DFT results

crystal  symmetry  case  theory  result  expt.
Na2TlInBr4  P2/m  +3% uniaxial strain along [100]  PBEsol  lowest ω_opt(Γ) (< 0 if imaginary) 29.19 cm-1  -
Au2CaGeTi  I-4m2, no. 119  -  HISS  bulk modulus 93 GPa  -
Cd3Mg2S4Te  R3m, no. 160  -  GW (G0W0 from r2SCAN)  calculated direct gap Eg,dir 1.876 eV  -
fluorite-type platinum dialuminide  Fm-3m, no. 225  -2.4% uniaxial strain along [001]  HSE12s  atomic volume 16.9 Å³/atom  unstrained PtAl2 (Fm-3m): volume = 17.20 Å³/atom (diffraction)
BaO  P63/mmc  at 6 GPa  r2SCAN  cell length a 4.408 angstrom; lattice constant c 5.438 angstrom; ρ 5.564 g/cm³; mean distance to the closest neighbouring atom 2.545 angstrom; shortest O–neighbor distance in the first coordination shell 2.545 angstrom; maximum first-shell O–neighbour separation r_max 2.719 angstrom  BaO (rock salt, Fm-3m) at ambient pressure: density = 6.001 g/cm³ (296 K, X-ray density)
AsCo2S2Sb  P21, no. 4  -  HSE06  calculated bandgap 1.48 eV  -
AuCa2Pd  Fm-3m, no. 225  -  r2SCAN  heat of formation -0.75 eV/atom  -
GaN2Y  P-4m2, no. 115  +1% uniaxial strain along [100], other dimensions held  LDA  energy difference ΔE with respect to the unstrained lattice 0.793 meV/atom; uniaxial normal stress (compression negative) 2.341 GPa  -
NScY2Zn  P4/mmm, no. 123  -  r2SCAN  ρ 5.002 g/cm³; mean distance to the closest neighbouring atom 2.480 angstrom; cell length a 4.796 angstrom; lattice constant c 4.361 angstrom; mean bond length between the Zn site and its 12 nearest neighbours 3.291 angstrom  -
BaGa2Pt2Sn4Sr  Amm2, no. 38  -  PBEsol  lowest ω_opt(Γ) (< 0 if imaginary) 57.64 cm-1  -
N2O2Pt  R-3m, no. 166  at 1 GPa  HSE06+D3  cell length a 3.115 angstrom; ρ 6.373 g/cm³; mean distance to the closest neighbouring atom 1.651 angstrom; shortest Pt–neighbor distance in the first coordination shell 2.017 angstrom; maximum first-shell Pt–neighbour separation r_max 2.017 angstrom; volume change -3.543 %  -
IrMoZn  P4mm, no. 99  -  r2SCAN+SOC  heat of formation -0.21 eV/atom  -